1. tetragonal FePd3Cu2 (P4/mmm): HSE06 theoretical band gap 0.0 eV
2. CuO (I4/m): r2SCAN+U average volume per atom 11 Å³ per atom [expt.: CuO (C2/c): volume = 10.13 Å³/atom (diffraction)]
3. cubic Cr3B7O13I boracite: r2SCAN+U shear modulus μ 109 GPa, elastic modulus 268 GPa, Poisson coefficient 0.23, D_calc 4.15 g/cm^3, bulk modulus 166 GPa, A_U 0.15 [expt.: density = 4.13 g/cm³ (cubic boracite, from X-ray cell, X-ray diffraction)]
4. Mg2In6Ga (C2/m): r2SCAN (remark: metallic, and in good metals electrons carry most of the heat) ratio of bulk modulus to shear modulus 6.22, speed of sound (longitudinal) 2.97 km/s, shear-wave speed c_s 1.08 km/s, Debye velocity 1.23 km/s, Debye temperature (Θ_D) 127 K, minimum lattice contribution to the thermal conductivity 0.35 W m⁻¹ K⁻¹
5. orthorhombic Gd5Pt2In4 (Pbam): r2SCAN compression modulus 73 GPa
6. tetragonal Y3ScMg12 (P4/mmm): r2SCAN reflectivity for light of wavelength 450 nm 47 %, reflectivity for light of wavelength 550 nm 52 %, reflectivity for light of wavelength 633 nm 57 %, reflectivity for light of wavelength 650 nm 59 %
7. Co3Rh2Ir4 (C2/m): r2SCAN formation energy from the elements 0.0 eV per atom
8. orthorhombic VWB2 (Pmc21): r2SCAN theoretical band gap 0.0 eV
9. monoclinic Ca8MgZn2 (C2/m): r2SCAN ħω_p 2.54 eV, square root of the mean-square Fermi velocity 3.41 ×10⁵ m/s, ρ_0λ product 28.8 ×10⁻¹⁶ Ω m², lowest Drude plasma frequency 2.25 eV, plasma frequency along the direction where it is highest 2.88 eV, ρλ product along the best axis 24.9 ×10⁻¹⁶ Ω m²
10. hexagonal Ca2Co3O8 (P63mc): r2SCAN+U compression modulus 138 GPa
11. monoclinic Rh4Sn3As (Pm): r2SCAN unscreened Drude plasma energy 4.03 eV, lowest principal unscreened plasma frequency 2.38 eV, energy of the lowest plasmon mode 17.02 eV, solar absorptance of an opaque sample 47 %, visible transmittance T_vis at a film thickness of 10 nm 26 %, width of the photon-energy range with hyperbolic dispersion 0.00 eV
12. PuNi3-type GdFe3: r2SCAN imaginary part of the interband dielectric function at 0.5 eV 70, imaginary part of the interband dielectric function at 0.75 eV 46, imaginary part of the interband dielectric function at 1 eV 31, imaginary part of the interband dielectric function at 1.25 eV 29, imaginary part of the interband dielectric function at 1.5 eV 27, imaginary part of the interband dielectric function at 2 eV 22